First-principles data

vdW-DF-cx predicts that rhombohedral MgSnO₃ (R3m, rhombohedral) has an effective mass of electrons of 0.18 m_0.

PBE gives orthorhombic ZrVW (Imma, orthorhombic) ((001) biaxial strain, ε = -1.5%) an average volume per atom of 17.4 Å³/atom.

PET-OMAD-S (machine-learned potential) gives tetragonal ordered Ga₀.₅Al₀.₅Bi (P4̄m2, tetragonal) an average volume per atom of 31.9 Å³/atom.

PBE predicts that 6H-SiC (P63mc) (started as P63mc (form 2)) has an E − E(P63mc, form 1) of -0.02 meV atom⁻¹.

PBEsol gives trigonal CaSnPbCl₆ (P312, trigonal) ((0001) biaxial strain, ε = +1.2%) a directional harmonic mean hole mass ⟨1/mh*⟩⁻¹ of 0.831 m_0, a ΔE vs. the undeformed cell of 0.655 meV atom⁻¹ and a mean in-plane stress (negative in compression) of 0.350 GPa.

PBE0@PBE gives cubic Rb₂TeBr₆ (Fm3̄m, cubic) (in the Rb₂TeCl₆ lattice) a computed Eg (direct) of 3.404 eV.

PBE predicts that Mg4Zn3O7 (R3m) has an average volume per atom of 9.8 Å³/atom.

LDA predicts that tetragonal Pb₃Si (P4̄m2, tetragonal) has a near-Fermi-level density of states (DOS, window half-width ≈ 0.2 eV) of 0.242 states/eV per atom and a mean Fermi velocity ⟨vF⟩ of 6.443 10⁵ m/s.

r2SCAN gives orthorhombic CoNiGeSi (Pmm2, orthorhombic) ((100) biaxial strain, ε = -2%) a lattice parameter a of 3.074 Å, a lattice constant b of 3.293 Å, a cell parameter along the c axis of 4.668 Å, a crystal density of 7.671 g cm⁻³, a mean distance to the closest neighbouring atom of 2.306 Å and a shortest Co nearest-neighbour distance of 2.325 Å.

r2SCAN predicts that fcc Pd has a near-Fermi-level density of states (DOS, window half-width ≈ 0.2 eV) of 2.072 states/eV per atom and a mean Fermi velocity ⟨vF⟩ of 2.897 10⁵ m/s.

SevenNet-l3i5 (machine-learned potential) predicts that trigonal GeZnO₂ (P3m1, trigonal) (in the CdZnO₂ lattice) has an elastic stiffness constant C11 of 52.02 GPa, an elastic stiffness constant C12 of 39.07 GPa, an elastic stiffness constant C13 of 17.34 GPa, an elastic stiffness constant C33 of 40.01 GPa and an elastic stiffness constant C44 of -26.05 GPa.

SevenNet-0 (machine-learned potential) predicts that trigonal CSi₃O₈ (P3m1, trigonal) (remark: without LO-TO splitting) has a highest-frequency Γ mode without LO–TO splitting of 1326 cm-1.

LDA gives tetragonal TiWO₄ (I4̄m2, tetragonal) ((001) biaxial strain, ε = -2.25%) a near-Fermi-level density of states (DOS, window half-width ≈ 0.2 eV) of 0.262 states/eV per atom.

MACE-MPA-0+D3(BJ) (machine-learned potential) gives hexagonal CdS (P6₃mc, hexagonal) (in the CdSe lattice) a softest optical mode frequency at q = 0 (negative if unstable) of 44.24 cm-1.

WC predicts that a sheet of GeSe has a directional harmonic mean hole mass ⟨1/mh*⟩⁻¹ of 0.201 m_0.

PET-OMat-S (machine-learned potential) gives rhombohedral RhCo₄ (R3̄m, rhombohedral) a modulus of rigidity (Hill average) of 103.0 GPa, an E_VRH of 258.6 GPa, an elastic stiffness constant C11 of 347.8 GPa, an elastic stiffness constant C12 of 106.9 GPa, an elastic stiffness constant C13 of 78.55 GPa and an elastic stiffness constant C33 of 360.6 GPa.

PW91 gives high-temperature hexagonal CsCuCl₃ (at 2 gigapascals) a near-Fermi-level density of states (DOS, window half-width ≈ 0.2 eV) of 0.738 states/eV per atom, a spin polarization around the Fermi energy of -93.03 % and a largest on-site spin moment of 0.521 Bohr magnetons. Experiment gives CsCuCl3 (phase not stated) at ambient pressure an ordered moment of 0.58 μB (for Cu, 4.2 K, neutron diffraction).

LAK predicts that half-Heusler TiCoSb (F4̄3m, cubic) (-1.2% axial strain in the [110] direction) has a computed Eg (direct) of 1.901 eV.

LDA predicts that C15 HfW₂ has an average volume per atom of 17.5 Å³/atom. As measured, HfW2 (Fd-3m) has a volume of 18.23 Å³/atom (diffraction).

PBE predicts that clinopyroxene CaMgSi₂O₆ (+0.75% axial strain in the [010] direction) has a ΔE vs. the undeformed cell of 0.250 meV atom⁻¹ and a uniaxial stress (+ tensile, − compressive) of 1.010 GPa.

rev-vdW-DF2 predicts that HfSnSe2Te2 (Pm) (-2.4% biaxial strain in the (100) plane) has an average volume per atom of 28.5 Å³/atom.

PBEsol predicts that NbZrCN (P4/mmm) has a heat of formation of -1.25 eV atom⁻¹.

revPBE predicts that cubic Laves phase LuAl₂ ((001) biaxial strain, ε = -0.75%) has a near-Fermi-level density of states (DOS, window half-width ≈ 0.2 eV) of 0.573 states/eV per atom.

PBE gives monoclinic ordered Ge₀.₇₅Si₀.₂₅ (C2/m, monoclinic) ((001) biaxial strain, ε∥ = -3%, ε⊥ = 0) a computed energy gap of 0.00 eV.

PBE gives trigonal ScLuTi₂O₆ (P3̄m1, trigonal) ((101̄0) biaxial strain, ε = +0.8%) a net spin moment of 0.11 μB per atom.

GW (G0W0 from PBE) gives cubic TiSiO₄ (F4̄3m, cubic) a computed Eg (direct) of 6.998 eV.

PBEsol+SOC predicts that antifluorite Na₂Se ((110) biaxial strain, ε = +2%) has a directional harmonic mean hole mass ⟨1/mh*⟩⁻¹ of 0.704 m_0.

PBE predicts that orthorhombic ordered Cd₀.₅Zn₀.₅Se (Pmn2₁, orthorhombic) (remark: doubtful) has a one-third of the trace of the high-frequency dielectric tensor of 7.753 and an isotropically averaged refractive index n(λ → ∞) of 2.784.

r2SCAN gives rhombohedral Pd₃Au₃Ge₂ (R3̄m, rhombohedral) (at 4 gigapascals) a near-Fermi-level density of states (DOS, window half-width ≈ 0.2 eV) of 0.369 states/eV per atom.

PBEsol predicts that trigonal InGa₂As₂Sb (P3m1, trigonal) ((0001) biaxial strain, ε = +3%) has a computed energy gap of 0.00 eV.

PBE predicts that orthorhombic ordered Hf₀.₇₅Zr₀.₂₅ (Pmm2, orthorhombic) (at 1 gigapascals) has a near-Fermi-level density of states (DOS, window half-width ≈ 0.2 eV) of 0.811 states/eV per atom and a mean Fermi velocity ⟨vF⟩ of 3.313 10⁵ m/s.

PBEsol gives cubic ordered Sc₀.₂₅Ga₀.₇₅N (Pm3̄m, cubic) (remark: without LO-TO splitting) a highest-frequency Γ mode without LO–TO splitting of 568 cm-1.